DFT results

formula; space group; case; measured; theory; remark; result
KCaSb; P6_3/mmc; -; -; PBEsol; -; electron band mass 0.41 mₑ
Ca2HfVN4; P2/m; with the lattice vectors of Ca2HfTaN4; -; PBEsol+DMFT; -; "maximum long-time d-shell magnetic moment in the paramagnetic phase 0.702 μB; largest unscreened (instantaneous) d-shell local moment 1.724 μB; mass enhancement m*/m 1.734"
trigonal Se; P3_121; -; smallest direct gap = 1.95 eV (at an unstated temperature); HLE16; -; calculated Eg^dir 1.379 eV
ordered NbAs0.5P0.5; R3m; -; -; HSE06; -; "N(E) within ~0.2 eV of EF 0.671 states/eV per atom; mean magnitude of the group velocity on the Fermi surface 5.346 10⁵ m/s"
KAg3ZrSe4; P-43m; -; -; AM05; -; bulk elastic modulus 32 GPa
Y3LuGa2B2; Cm; -; -; MACE-MPA-0 (machine-learned potential); doubtful: the cell and its end members may not have kept one structure; ΔE_mix vs. Cm Y3LuB4 and Cm Y3LuGa4 209.3 meV atom⁻¹
CsAcF4; P4/mmm; under uniaxial strain of +1% in the [001] direction; -; r2SCAN; without LO-TO splitting; highest Γ-point phonon frequency 348 cm⁻¹
TaZr2S6; P-3m1; -; -; rVV10; -; V/N 22.0 A^3/atom
CrSe2; Pa-3; -; -; PBEsol; -; "N(E) within ~0.4 eV of EF 0.441 states/eV per atom; DOS spin polarization near EF -23.73 %; largest atomic spin magnetic moment 2.367 μB"
CuGaSeS; Cc; -; -; LDA; -; "longitudinal wave speed cL in a polycrystal 4.992 km/s; transverse acoustic velocity vT in polycrystalline form 2.527 km/s; Debye temperature from elastic wave velocities 313.2 K"
BaAgSi6; P4/mmm; -; -; PBEsol; -; E_f 0.01 eV atom⁻¹
Pb2SiO4; I4/mmm; -; Pb2SiO4 (phase not stated): formation enthalpy = -1363.1 kJ/mol, or -2.0182 eV/atom (298 K); r2SCAN; -; E_f -1.80 eV atom⁻¹